Simulation summary

crystal  symmetry  case  functional  remark  result  lab value
Cd3ZnTeS3  Pmm2  -  HSE06 hybrid DFT  -  max. Γ phonon freq. (computed cell) 285.8 cm-1; enthalpy of mixing ΔH_mix from the Pmm2 end members Cd3ZnS4 and Cd3ZnTe4 23.54 meV/atom  -
cubic AgAl5Se8  #216  -  HSE06 hybrid DFT  -  max. Γ phonon freq. (computed cell) 390.0 cm-1  -
tetragonal TaAsO5  #129  -  r2SCAN meta-GGA  -  max. Γ phonon freq. (computed cell) 1017 cm-1  -
orthorhombic Al4CSO3  #36  -  HSE06 hybrid DFT  -  max. Γ phonon freq. (computed cell) 853.6 cm-1; enthalpy of mixing ΔH_mix from the Cmc21 end members Al4CO4 and Al4CS4 -23.87 meV/atom  -
rhombohedral VTiO3  #161  -  DFT (PBEsol)  not the ground state; doubtful  max. Γ phonon freq. (computed cell) 578.3 cm-1; enthalpy of mixing ΔH_mix from the R-3c end members V2O3 and Ti2O3 0.532 meV/atom  -
cubic AlY3N  #221  -  DFT (PBEsol)  -  max. Γ phonon freq. (computed cell) 435.5 cm-1; Poisson's ratio (Voigt–Reuss–Hill average) 0.200; aggregate compressional wave velocity VP 6.274 km s⁻¹; transverse sound velocity vt of the polycrystalline aggregate 3.844 km s⁻¹; elastic Debye temperature θD 457.4 K  -
ScVO3  R3c  -  r2SCAN meta-GGA  -  max. Γ phonon freq. (computed cell) 622.0 cm-1; largest on-site spin moment 1.618 Bohr magnetons; enthalpy of mixing ΔH_mix from the R-3c end members V2O3 and Sc2O3 17.15 meV/atom  -
B2 AlRu  #221  -  DFT (PBEsol)  -  max. Γ phonon freq. (computed cell) 363.4 cm-1; Poisson's ratio (Voigt–Reuss–Hill average) 0.276; aggregate compressional wave velocity VP 6.826 km s⁻¹; transverse sound velocity vt of the polycrystalline aggregate 3.796 km s⁻¹; elastic Debye temperature θD 532.8 K  Poisson's ratio = 0.28 (polycrystal, experimental column of Table 8)
orthorhombic CuPt2La  #65  -  PET-OMat-S (machine-learned potential)  -  max. Γ phonon freq. (computed cell) 169.3 cm-1  -
η-Mn3N2  #139  -0.8% uniaxial strain along [001]  PET-OMat-S (machine-learned potential)  -  max. Γ phonon freq. (computed cell) 580.3 cm-1  -
monoclinic RuHCl6  #12  at 2 GPa  rVV10  -  max. Γ phonon freq. (computed cell) 962.0 cm-1; largest on-site spin moment 1.508 Bohr magnetons  -
monoclinic GaAgSe2  #5  -  SevenNet-0 (machine-learned potential)  -  max. Γ phonon freq. (computed cell) 223.3 cm-1  -
Pb3Cl3IBr2  R3  -  DFT-LDA  -  max. Γ phonon freq. (computed cell) 167.0 cm-1; enthalpy of mixing ΔH_mix from the P3m1 end members PbClI and PbClBr 2.675 meV/atom; hole conductivity effective mass (directional harmonic mean) 0.715 mₑ; VRH shear modulus G 8.33 GPa; Young's modulus (Voigt–Reuss–Hill average) 22.20 GPa; Poisson's ratio (Voigt–Reuss–Hill average) 0.333  -
MgO2  Pnnm  -  PET-OMat-S (machine-learned potential)  -  max. Γ phonon freq. (computed cell) 897.2 cm-1  -
monoclinic BeMg3H4F4  #5  -  DFT (PBEsol)  -  max. Γ phonon freq. (computed cell) 1877 cm-1  -
CaNbSbO6  Cm  -  r2SCAN meta-GGA  -  max. Γ phonon freq. (computed cell) 853.9 cm-1; enthalpy of mixing ΔH_mix from the C2/m end members CaNb2O6 and CaSb2O6 20.73 meV/atom  -